Simulation summary

Compound, Space group, Case, expt., Functional, Remark, Volume [Å³/atom]
SSb2SeTe, "C2/m, no. 12", (100) plane strained biaxially by -1%, -, PBEsol+D3, -, 26
Se2SnTe2Zr, "P-3m1, no. 164", -, -, r2SCAN+rVV10, -, 29
CaCo8Sn4Sr, "I422, no. 97", -, -, PBEsol, -, 17
Au7PtTi, "Imm2, no. 44", -, -, SevenNet-0 (machine-learned potential), doubtful: it relaxed to a cell whose proportions differ from the given one's by over 8%, 17
C2MoSi, "P-4m2, no. 115", -, -, AM05, -, 12
DySnO, P4/nmm, -, -, HSE06, not the ground state, 20
La2NiSn, "Pnma, no. 62", -, -, MACE-MPA-0 (machine-learned potential), -, 28
Rb3VCO8, Cm, -, -, r2SCAN, -, 17
SrPt2AlGe, P4/nmm, -, -, PBEsol, -, 19
Au4BiIn2Sb, "Amm2, no. 38", -, -, r2SCAN, -, 22
PtTaF6, C2/m, -2.4% biaxial strain in the (100) plane, -, LDA, -, 13
Si4TiV2Zr, "Pm, no. 6", -, -, r2SCAN, -, 15
Ba2OsP2, "I4/mmm, no. 139", under 4 GPa pressure, -, r2SCAN, -, 28
cubic antiperovskite Ca3GeO, "Pm-3m, no. 221", under 1 GPa pressure, Ca3GeO (Pm-3m) at ambient pressure: volume = 21.14 Å³/atom (diffraction), MACE-MPA-0 (machine-learned potential), -, 22
In5N4Sb, "R3m, no. 160", -, -, PBEsol, -, 18
CdKS4SnTl, "I222, no. 23", -, -, HSE06, -, 26